Q: What does WC give for gray As (space group R-3m)?
A: The volume is 21.0 Å³/atom.
In experiments on it, the volume is 21.52 Å³/atom (299 K, diffraction).